Computed values

According to PBE, HgIn2Te4 (No. 121) has an a of 6.320 Å and a unit cell dimension c of 12.949 Å. In experiments on it, a = 6.186, c = 12.37 Å (defect stannite).
At the HSE06 level, AgBiP2Se6 (No. 148) shows a theoretical E_gap of 2.28 eV. In the lab, it shows a band gap of 1.6 eV (an indirect gap, at 20 K, by optical transmission, on a thin flake).
At the revPBE+D3 level, Ta (Im-3m) shows an a of 3.274 Å. Experiment gives it a = 3.31 Å (bcc).
According to r2SCAN0, diamond cubic Si (Fd-3m) has a static relative permittivity of 10.6. When it is measured, the static permittivity is 12 (diamond).
At the RPBE level, sigma-phase Ta2Al shows an a of 10.001 Å and a unit cell dimension c of 5.249 Å. In experiments on Ta2Al (P42/mnm), a = 9.828, c = 5.232 Å (Nb2Al type).
At the PBEsol level, double perovskite Ca2AlNbO6 shows a ΔH_f of -3.10 eV atom⁻¹.
At the BEEF-vdW level, KEuPSe4 (No. 11) shows a ΔH_f of -1.01 eV atom⁻¹.
According to revPBE, L12 ScAl3 has a volume per atom of 17.6 A^3/atom.
At the PBE0 level, BeI2 (No. 142) (remark: it relaxed far from the starting structure) shows a volume per atom of 37.6 A^3/atom. In experiments on BeI2 (I41/acd), the volume is 33.01 Å³/atom (diffraction).
According to rev-vdW-DF2, rocksalt ThC has an a of 5.332 Å. When it is measured, a = 5.346 Å (fcc).
At the G0W0@PBE level, RbPSe6 (No. 29) (r2SCAN+rVV10 optimized structure) shows a theoretical E_g (direct) of 2.79 eV.
At the rVV10 level, TlAgSe2 (No. 162) shows a volume per atom of 29.8 A^3/atom. Measurements on it find a volume of 28.01 Å³/atom (diffraction).